We ran TM on C₆H₁₈BGaO (#14) (at 2 GPa) and found that its calculated min. direct gap is 5.816 eV.
When MgZn2O3 (alloy, P63mc) is measured, the band gap is 3.99 eV (film, optical transmission). We ran r2SCAN+D3(BJ) on MgZn₂O₃ (#156) (+1.2% [11-20] uniaxial strain) and found that its calculated min. direct gap is 1.698 eV.
We ran HSE06 on CdHg₃S₃Te (#160) and found that its calculated min. direct gap is 0.519 eV.
When C₁₆H₁₁BrO (#14) is calculated with LDA, the calculated min. direct gap is 1.969 eV.
We ran HSE06+D3 on C₆Br₆ (#14) (-1.5% (100) biaxial strain) and found that its calculated min. direct gap is 3.675 eV, its hole eff. mass (directional harmonic avg.) is 2.181 m0, its total energy per atom referenced to zero strain is 0.471 meV/atom and its mean in-plane normal stress in the tension-positive convention is -0.183 GPa.
When CaNaAuGeS₄ (#5) (-3% (010) biaxial strain) is calculated with HSE06, the calculated min. direct gap is 2.673 eV, the hole eff. mass (directional harmonic avg.) is 0.809 m0, the total energy per atom referenced to zero strain is 11.54 meV/atom and the mean in-plane normal stress in the tension-positive convention is -2.560 GPa.
When InNbP₂O₈ (#12) (at 6 GPa) is calculated with LDA, the calculated min. direct gap is 1.484 eV.
Experimentally, unstrained Si3N4 (c (cubic), Fd-3m) has a band gap of 4.8 eV. We ran HSE06@PBE on β-Si₃N₄ (#176) (-0.8% [0001] uniaxial strain) and found that its calculated min. direct gap is 6.152 eV.
We ran LAK on HfSn2ZrS8 (C2/m) and found that its calculated min. direct gap is 1.048 eV.
We ran HSE06+D3(BJ) on C₁₀H₆Ga₂F₄N₄ (#12) (-1.5% [001] uniaxial strain) and found that its calculated min. direct gap is 4.956 eV.
When ordered Mg₀.₂₅Zn₀.₇₅Se (#115) (in the unit cell of CdZn₃Se₄) is calculated with PBEsol+U, the calculated min. direct gap is 1.459 eV.
When CaCuAs (#129) is calculated with HSE06, the calculated min. direct gap is 0.433 eV.
When S (P3221) (+4.5% biaxial strain in the (11-20) plane) is calculated with B3LYP, the calculated min. direct gap is 3.287 eV.
When Cs₂TlCl₃ (#71) is calculated with LDA, the calculated min. direct gap is 3.881 eV.
When SeS (#1) (+3% (001) biaxial strain, out-of-plane dimension fixed) is calculated with rev-vdW-DF2 (remark: doubtful: it relaxed to a cell whose proportions differ from the given one's by over 8%), the calculated min. direct gap is 1.357 eV.
We ran HSE06 on InSbS3Se (P1) and found that its calculated min. direct gap is 2.831 eV, its shear modulus (VRH average) is 7.79 GPa, its Hill-averaged Young's modulus is 19.50 GPa, its isotropic Poisson ratio (VRH) is 0.251, its longitudinal wave speed cL in a polycrystal is 2.507 km/s and its transverse sound velocity vt of the polycrystalline aggregate is 1.445 km/s.
We ran rVV10 on C₂₆H₁₀F₂N₄S₂ (#2) and found that its calculated min. direct gap is 0.428 eV.
We ran r2SCAN on HgSiCl6 (R-3) and found that its calculated min. direct gap is 2.180 eV.
When KSrBi (#129) is calculated with HSE06, the calculated min. direct gap is 1.231 eV, the hole eff. mass (directional harmonic avg.) is 2.856 m0 and the median optical transition energy is 3.558 eV.
We ran HSE06+D3 on GaSCl (#156) and found that its calculated min. direct gap is 3.888 eV and its ΔE relative to R3m is 1.65 meV/atom.
When MgSbS₂I (#12) is calculated with PBEsol, the calculated min. direct gap is 1.396 eV.
We ran HSE06 on LaLuH₂O₂S₂ (#6) and found that its calculated min. direct gap is 4.011 eV.
Experiment gives Sc2S3 (Fddd) a band gap of 2.8 eV. We ran PBEsol on Sc₂S₃ (#70) and found that its calculated min. direct gap is 0.851 eV.
When C₁₂H₂₄N₂Te₂ (#2) is calculated with HSE06+D3(BJ), the calculated min. direct gap is 1.669 eV.